Simulation summary

With PBEsol, we obtain for the (010) surface of Cd3SSeTe (space group Imm2) (6.6 Å film) an ionization energy of 5.4 eV.
Calculations on the (010) face of AlB₂N₃ (space group Cc) (4.0 Å thick) with HSE06@PBE yield an ionization energy of 6.8 eV.
With r2SCAN+D3(BJ)-ATM, we obtain for the (11-20) surface of InAlSbAs (space group P3m1) (10.9 Å film) an ionization energy of 5.2 eV.
Calculations on the (112̄0) face of AlBAs₂ (space group R3m) (5.5 Å thick) with LAK yield an ionization energy of 4.4 eV.
With LAK, we obtain for the (112̄0) face of O3-type NaCrS₂ (space group R3̄m) (7.1 Å thick) an ionization energy of 4.8 eV.
With optB86b-vdW, we obtain for the (100) face of rutile (TiO₂) (4.6 Å thick) an ionization energy of 8.2 eV. Experimentally, TiO2 (P42/mnm) has an ionisation energy of 8.2 eV ((110) face).
With PBE, we obtain for the (11-20) surface of RbLuOS (space group R3m) (7.4 Å film) an ionization energy of 4.2 eV.
With PBEsol, we obtain for the (001) face of B1 RbCl (9.8 Å thick) an ionization energy of 6.0 eV.
With HSE06@PBE, we obtain for the (100) face of Li₂Sr₂CTe (space group Pmn2₁) (8.2 Å thick) an ionization energy of 2.8 eV.
With HSE06@PBE, we obtain for the (112̄0) face of InGaAlP₃ (space group P3m1) (5.9 Å thick) an ionization energy of 5.9 eV.
With r2SCAN+D3(BJ), we obtain for a 2D sheet of ordered Sb₂Se₁.₅Te₁.₅ (space group Pm) (N = 2 layers) an ionization energy of 4.8 eV.
Calculations on the (001) face of Mg₂ZnO₃ (space group Immm) (13.6 Å thick) with PBE yield an ionization energy of 4.4 eV.